DFT results

Within PET-OMat-S (machine-learned potential), Ba4SSe3 (P4/mmm, #123) is found to have an elastic stiffness coefficient c44 of 15.85 GPa, a ν_H of 0.253, a speed of sound (longitudinal, polycrystalline) of 3.735 km s⁻¹, a transverse elastic wave velocity in the polycrystal of 2.147 km s⁻¹ and an elastic Debye temperature θ_D of 214.0 K. Within DFT (PBEsol), TaCuGeSi (P4/nmm) (on the lattice of HfCuGeSi) is found to have a calculated band gap of 0.00 eV. SrMnGe (P4/nmm) (+1% uniaxial strain along [001]) was studied in DFT (PBEsol), where its lowest q = 0 optical phonon frequency ν_opt (minus sign if imaginary) equals 81.89 cm-1. fluorite-type F2Ra was studied in HSE06+BSE, where its n_BSE(589 nm) equals 1.606. Within AM05, Au2GeHgTe4 (I-42m, #121) (-1% uniaxial deformation along [100]) is found to have a calculated band gap of 0.00 eV. Within DFT (PBEsol), stannite CdCu2SiTe4 (I-42m, #121) is found to have a calculated minimum direct band gap of 0.386 eV. Pt (Fm-3m) (+0.75% biaxial strain in the (111) plane) was studied in r²SCAN+SOC, where its density of states N(E) averaged over approximately E_F ± 0.2 eV equals 1.586 states/eV per atom, its mean carrier speed at the Fermi energy equals 4.076 10⁵ m/s, its orientationally averaged unscreened plasma frequency equals 7.510 eV, its bare in-plane plasma frequency ω_p,ab equals 7.386 eV, its c-axis unscreened plasma energy equals 7.752 eV and its direction-averaged ρλ equals 4.425 10⁻¹⁶ Ω m². Measurements on unstrained Pt (Fm-3m) find a plasma energy of 5.1 eV and a plasma energy of 5.15 eV (Drude fit by eye to infrared optical constants). the Nb-Ni compound NbNi2 (Cmcm, #63) was studied in MACE-MPA-0 (machine-learned potential), where its isotropic shear modulus μ (Hill approximation) equals 67.99 GPa, its VRH Young's modulus equals 179.7 GPa, its ν_H equals 0.321, its speed of sound (longitudinal, polycrystalline) equals 5.445 km s⁻¹, its transverse elastic wave velocity in the polycrystal equals 2.795 km s⁻¹ and its elastic Debye temperature θ_D equals 392.6 K. Within HSE06 hybrid DFT, CaSnTe2 (R-3m) is found to have a calculated minimum direct band gap of 1.540 eV. BiLi2SbSe4 (P2/m, #10) was studied in r2SCAN meta-GGA (remark: without LO-TO splitting), where its highest phonon wavenumber at q = 0 (without LO–TO splitting) equals 234 cm-1. scandium indium gallium nitride (Sc3InGaN5) (Imm2, #44) was studied in r2SCAN meta-GGA, where its theoretical density equals 5.739 g/cc, its average nearest-neighbor distance ⟨d_NN⟩ equals 2.194 Å, its cell length a equals 3.175 Å, its unit cell dimension b equals 4.520 Å, its unit-cell edge length c equals 15.70 Å and its average distance from the Ga site to its 6 nearest neighbors equals 2.202 Å. Within PET-OMAD-S (machine-learned potential), the La-Sc-Pt-Zn compound LaScPt2Zn (I-4m2, #119) ((001) biaxial strain, ε = -3%) is found to have a lowest q = 0 optical phonon frequency ν_opt (minus sign if imaginary) of 71.73 cm-1. Ca4HIN2 (R-3m, #166) was studied in HSE06 hybrid DFT, where its formation enthalpy equals -1.00 eV/atom. Within DFT-LDA, AsIn5P4 (I-4m2, #119) is found to have an atomic volume of 25.4 Å³/atom. Within HSE06 hybrid DFT, indium gold antimonide (InAu2Sb) (Pm, #6) (+1.5% uniaxial deformation along [010]) (remark: doubtful: it relaxed to a cell whose proportions differ from the given one's by over 8%) is found to have an atomic volume of 22.0 Å³/atom. magnesium cadmium zinc oxide (Mg2CdZn2O5) (R-3m, #166) ([1-100] axis strained by +1.5%, remaining dimensions unchanged) was studied in HSE06 hybrid DFT, where its calculated band gap equals 3.08 eV. Within DFT (PBEsol), the Hf-Mn-Au compound HfMnAu4 (P4/mmm, #123) (under 16 GPa pressure) is found to have a lowest q = 0 optical phonon frequency ν_opt (minus sign if imaginary) of 69.05 cm-1. Within PET-OMat-S (machine-learned potential), tungsten vanadium carbide (WVC2) (P31m, #157) is found to have an incompressibility of 289 GPa. yttrium tantalum nitride (Y3TaN4) (Cmmm, #65) (same cell size and shape as Sc3TaN4) was studied in r2SCAN meta-GGA, where its EPC constant λ equals 0.412 and its electronic mean free path at T = 300 K equals 12.57 nm. In5N2AsSb2 (R3m) was studied in DFT-LDA, where its calculated band gap equals 0.00 eV. the Cr-Mn-Ni compound CrMn2Ni (Fm-3m, #225) was studied in PBEsol+SOC (remark: doubtful), where its calculated band gap equals 0.00 eV. AgGeP2 (I-42d, #122) was studied in MACE-MPA-0 (machine-learned potential), where its lowest q = 0 optical phonon frequency ν_opt (minus sign if imaginary) equals 65.24 cm-1. Within r2SCAN meta-GGA, CaGa2Se4 (P-42m) is found to have a formation enthalpy of -1.06 eV/atom. Li3HfZr2Se6 (P-31m) was studied in r2SCAN meta-GGA, where its formation enthalpy equals -1.53 eV/atom.